| Formula | Space group | System | Theory | Remark | Volume [Å3/atom] | lab value |
|---|---|---|---|---|---|---|
| C40 WSi2 | - | - | GGA-PBEsol | - | 13.3 | WSi2 (I4/mmm): volume = 13.48 Å³/atom (diffraction) |
| GaAlWO6 | P-421m | -1% biaxial strain in the (001) plane | GGA-PBE | - | 10.2 | - |
| HfSi3CGe3 | Pmm2 | -1% biaxial strain in the (100) plane | GGA-PBEsol | - | 19.0 | - |
| MnCoPt | P3m1 | - | MACE-MPA-0 (machine-learned potential) | doubtful | 13.4 | - |
| ZrSi2O6 | C222 | +1.2% biaxial strain in the (001) plane | GGA-PBE | - | 17.6 | - |
| Ti3Co2Ni2Si5 | Pmm2 | - | MACE-MPA-0 (machine-learned potential) | - | 14.1 | - |
| PbTiO3 | Amm2 | - | MACE-MPA-0 (machine-learned potential) | - | 13.1 | PbTiO3 (P4mm): volume = 12.62 Å³/atom (298 K, diffraction) |
| Ti3C2 | R3m | +3% biaxial strain in the (0001) plane | LAK | - | 13.0 | - |
| ordered W0.5Mo0.5S3 | P4mm | - | GGA-PBEsol | - | 28.9 | - |
| ReO3-type MoO3 | Pm-3m | - | r²SCAN | - | 13.6 | MoO3 (Pnma): volume = 12.69 Å³/atom (diffraction) |
| MnFeNi2 | Pmmm | +2% biaxial strain in the (001) plane | MEAM (force field) | - | 11.9 | - |
| α-AuSe | - | started as C2/m (form 2) | PBE+D3(BJ) | - | 23.0 | volume = 23.11 Å³/atom (diffraction) |
| NbW2ReS8 | Pmm2 | - | GFN1-xTB (tight binding) | doubtful: it relaxed to a cell whose proportions differ from the given one's by over 8% | 16.5 | - |
| WTiS4 | Imma | at 5 GPa | GFN1-xTB (tight binding) | - | 15.6 | - |
| ordered CdSe0.5Te0.5 | P4/mmm | at 1.5 GPa | SevenNet-l3i5 (machine-learned potential) | - | 25.6 | - |
| InGaNSb | R3m | +0.8% biaxial strain in the (10-10) plane | SevenNet-l3i5 (machine-learned potential) | - | 22.7 | - |
| ordered ScGa0.5Al0.5O3 | R3 | - | MACE-MPA-0 (machine-learned potential) | - | 10.5 | - |
| Ti3MoCN3 | Amm2 | -1% biaxial strain in the (001) plane | GFN1-xTB (tight binding) | - | 9.3 | - |
| AlN | Fm-3m | -1% biaxial strain in the (001) plane | GGA-PBEsol | - | 8.2 | unstrained AlN (P63mc): volume = 10.43 Å³/atom (diffraction) |
| TiNb5N6 | R32 | - | PET-MAD-S 1.6 (machine-learned potential) | - | 10.5 | - |
| VHfSiN | R3m | - | GGA-PBEsol | - | 12.9 | - |
| high quartz (SiO2) | - | +3% biaxial strain in the (0001) plane | GGA-PBEsol | - | 14.1 | unstrained SiO2 (P6222): volume = 13.23 Å³/atom (diffraction) |
| Ag3Cu3In2 | Pmm2 | - | PET-OMat-S (machine-learned potential) | - | 16.7 | - |
| L12 FePd3 | - | - | GGA-PBE | - | 14.8 | - |
| ordered Ba0.5Ca0.5HfO3 | P4/mmm | - | r²SCAN | - | 14.1 | - |
| CrRh3 | Pm-3m | - | SevenNet-0 (machine-learned potential) | - | 13.8 | - |
| Ba2BiTaO6 | R-3 | +1% biaxial strain in the (0001) plane | GGA-PBE | - | 16.4 | - |
| Fe3CoPdNi | Amm2 | +1.5% uniaxial strain along [001] | GGA-PBEsol | - | 11.7 | - |
| TiNbO4 | I-4m2 | -1.6% uniaxial strain along [110] | r²SCAN | - | 12.4 | - |
| LaRu2Cd2B | P4/mmm | - | r²SCAN | - | 18.4 | - |
| BaSnNb2O6 | P4/mmm | - | vdW-DF-C09 | - | 13.4 | - |
| ordered Cd0.5Zn0.5O | P-4m2 | - | PET-MAD-S 1.6 (machine-learned potential) | - | 13.8 | - |